Computed values

formula & space group & case & functional & remark & result & measured \\
\hline
FeRuTi$_{2}$ & P4/mmm & - & DFT (PBE) & - & formation energy -0.58 eV atom⁻¹ & - \\
InSb & P4/nmm & in the unit cell of InBi & PBE+D3(BJ) & doubtful & density of states within about 0.2 eV of the Fermi energy 0.330 states/eV per atom; Drude ħω_p (c-axis component) 2.945 eV; ρλ along the c-axis 35.24 10⁻¹⁶ Ω m² & - \\
Al$_{2}$NiRh & P4/mmm & at 4.5 GPa & DFT (PBE) & without LO-TO splitting & highest optical phonon frequency at Γ 401 cm⁻¹ & - \\
Ge$_{3}$HfO$_{8}$ & Pm & - & SevenNet-l3i5 (machine-learned potential) & - & volume 15.0 Å3/atom & - \\
β-AgI & P63mc & - & GFN1-xTB (tight binding) & - & lowest q = 0 optical phonon frequency ν$_{opt}$ (minus sign if imaginary) 30.31 cm⁻¹ & - \\
Ti4Ir5Ni & P4/mmm & - & r²SCAN+rVV10 & doubtful: it includes the strain energy of another functional's geometry & formation energy -0.77 eV atom⁻¹ & - \\
Au$_{2}$HgSiTe$_{4}$ & I$\bar{4}$2m & - & DFT (r2SCAN) & - & modulus of rigidity (Hill average) 15.71 GPa; modulus of elasticity (Hill average) 42.83 GPa; second-order elastic constant C$_{11}$ 66.21 GPa; second-order elastic constant C$_{12}$ 44.34 GPa; second-order elastic constant C$_{13}$ 46.77 GPa; second-order elastic constant C$_{33}$ 61.12 GPa & - \\
InS$_{2}$Ta & P$\bar{6}$m2 & +1.5% strain along the [1$\bar{1}$00] axis, no transverse cell relaxation & DFT (PBEsol) & - & average nearest-neighbor distance ⟨d$_{NN}$⟩ 2.540 Å; shortest In–X distance (X in the first shell) 2.800 Å; longest In–neighbour distance in the first coordination sphere 2.800 Å & - \\
LiPt$_{7}$ & Fm$\bar{3}$m & in the unit cell of Pt$_{7}$Cu & PET-OMat-S (machine-learned potential) & - & modulus of rigidity (Hill average) 68.42 GPa; modulus of elasticity (Hill average) 184.6 GPa; second-order elastic constant C$_{11}$ 267.7 GPa; second-order elastic constant C$_{12}$ 172.1 GPa; second-order elastic constant C$_{44}$ 87.04 GPa; polycrystalline Poisson's ratio ν (Hill average) 0.349 & - \\
HgS$_{2}$Zn & P6$_{3}$mc & - & PBE+D3(BJ) & - & second-order elastic constant C$_{13}$ 46.12 GPa; second-order elastic constant C$_{33}$ 122.4 GPa; second-order elastic constant C$_{44}$ 17.65 GPa; polycrystalline Poisson's ratio ν (Hill average) 0.355; longitudinal sound velocity v$_{l}$ (polycrystalline) 3.871 km s⁻¹; aggregate shear-wave velocity V$_{S}$ 1.833 km s⁻¹ & - \\
S$_{6}$TiZr$_{2}$ & - & 2D slab, in-plane uniaxial ε = -2.4%, ⊥ shortest lattice translation & DFT (PBEsol) & - & a-axis length 3.573 Å; lattice parameter b 17.99 Å; average nearest-neighbor distance ⟨d$_{NN}$⟩ 2.461 Å; out-of-plane distance between the outermost atoms 3.001 Å; shortest S–X distance (X in the first shell) 2.398 Å; longest S–neighbour distance in the first coordination sphere 2.551 Å & - \\
O$_{5}$RuW & P4/nmm & - & DFT (r2SCAN) & - & magnetic moment 0.01 μB/atom & - \\
MnB2 & P6/mmm & +1.6% biaxial strain in the (0001) plane & DFT (PBE) & - & magnetic moment 0.00 μB/atom & unstrained MnB2 (AlB2 type, P6/mmm): saturation moment per atom 0.0833 μB (bulk magnetic measurements) \\
H$_{2}$TiZr & Pmmm & +1% (010) biaxial strain & LAK & - & theoretical energy gap 0.00 eV & - \\
CsF$_{2}$IPb & Pmmm & - & PBE+D3(BJ) & - & volume 31.4 Å3/atom & - \\
MgO$_{2}$Zn & P3m1 & biaxially strained by +3.6% in the (0001) plane, cell otherwise fixed & GW (G0W0 from PBE) & - & theoretical lowest direct band-gap energy E$_{dir}$ 3.038 eV & MgO2Zn (alloy, P63mc): band gap 4.5 eV (film) \\
β-TiBr3 & P63/mcm & +3.6% biaxial strain in the (0001) plane & DFT (PBE) & - & max. atomic spin moment m$_{s}$ 0.171 μB & - \\
AlBBiPd$_{6}$ & P$\bar{6}$ & - & DFT (r2SCAN) & - & density of states within about 0.2 eV of the Fermi energy 0.290 states/eV per atom & - \\
CO$_{2}$Ti$_{2}$ & I$\bar{4}$m2 & +2% uniaxial deformation along [100] & DFT (PBEsol) & without LO-TO splitting & highest optical phonon frequency at Γ 715 cm⁻¹ & - \\
WVO4 & Cmmm & - & PET-OMat-S (machine-learned potential) & doubtful: it relaxed to a cell whose proportions differ from the given one's by over 8%; without LO-TO splitting & highest optical phonon frequency at Γ 823 cm⁻¹ & - \\
Br$_{4}$CdMg & - & 2D slab & DFT (PBEsol) & - & electron affinity (EA) 3.71 eV & - \\
MoWO5 & I4mm & at 3 GPa & DFT (r2SCAN) & - & density of states within about 0.2 eV of the Fermi energy 0.373 states/eV per atom & - \\
Al$_{3}$CoCuRu & Amm2 & -1.2% uniaxial deformation along [100] & CHGNet 0.3.0 (machine-learned potential) & - & volume 12.8 Å3/atom & - \\
O$_{4}$TaY & Pmn2$_{1}$ & - & DFT (PBE) & - & electron effective mass m* 0.98 mₑ & - \\
As$_{3}$Ga$_{2}$In$_{2}$N & R3m & - & DFT (PBE) & - & theoretical density 5.468 g cm⁻³; average nearest-neighbor distance ⟨d$_{NN}$⟩ 2.348 Å; a-axis length 4.018 Å; c-axis lattice parameter 39.62 Å; mean distance d$_{avg}$ of the 4 nearest atoms from the N site 2.281 Å & - \\
N$_{7}$Ti$_{6}$Zr & R$\bar{3}$m & - & DFT (PBE) & - & density of states within about 0.4 eV of the Fermi energy 0.419 states/eV per atom & - \\
Ag$_{2}$I$_{3}$ & R$\bar{3}$c & at 8 GPa & GFN1-xTB (tight binding) & - & density of states within about 0.2 eV of the Fermi energy 0.639 states/eV per atom & - \\
Ba$_{3}$O$_{9}$Ru$_{2}$Zr & P6$_{3}$/mmc & -3.6% (0001) biaxial strain & DFT (PBEsol) & - & volume 13.0 Å3/atom & unstrained Ba3O9Ru2Zr (P63/mmc): volume 13.76 Å³/atom (diffraction) \\
Fe$_{2}$Mn$_{3}$Ni$_{3}$ & P$\bar{4}$m2 & in the unit cell of Fe$_{2}$Pt$_{3}$Ni$_{3}$ & DFT (PBE) & - & max. atomic spin moment m$_{s}$ 3.437 μB & - \\
B$_{2}$Ir$_{5}$Mg$_{2}$Mn & P4/mbm & - & DFT (PBE) & - & max. atomic spin moment m$_{s}$ 2.920 μB & - \\
CoNiSi4 & R-3m & - & SevenNet-l3i5 (machine-learned potential) & - & formation energy -0.45 eV atom⁻¹ & - \\
Hf$_{4}$Se$_{5}$Te$_{3}$ & Cm & Cm configuration, 50% heteroatomic pairs & PBE+D3(BJ) & - & relative energy vs. the Cm ordering with 33% heteroatomic pairs 3.613 meV atom⁻¹ & - \\